Within PBEsol+U+SOC, PrYO2 (space group R-3m) is found to have a density of states within about 0.2 eV of the Fermi level of 0.187 states/eV per atom, a largest spin moment on one atom of 1.851 μB and a largest orbital moment on one atom, in size of 1.313 μB.
Within revTPSS, K2N3Br (space group P4/mbm) is found to have a volume of 22 Å³/atom.
Within r2SCAN meta-GGA, Al2Se5 (space group I4/m) (ε = +2% along [100], all other strain components zero) is found to have a static dielectric constant of 25.
orthorhombic HgO ((001) plane strained biaxially by +2%, remaining dimensions unchanged) was studied in HISS, where its calculated smallest direct gap equals 3.696 eV.
Within HISS, cubic CsVF3 is found to have a mean electron effective mass of 0.43 m_e.
Within PET-MAD-S 1.6 (machine-learned potential), Cs2CdBr (space group Cmcm) is found to have a volume of 51 Å³/atom.
rock-salt GaN (space group Fm-3m) was studied in DFT (PBEsol), where its volume equals 9 Å³/atom. In experiments on GaN (P63mc), the volume is 11.52 Å³/atom (diffraction).
Pb3SnSe2S2 (space group C2/m) was studied in PET-OMat-S (machine-learned potential), where its transverse speed of sound in a polycrystal equals 1.833 km/s and its elastic Debye temperature equals 200.5 K.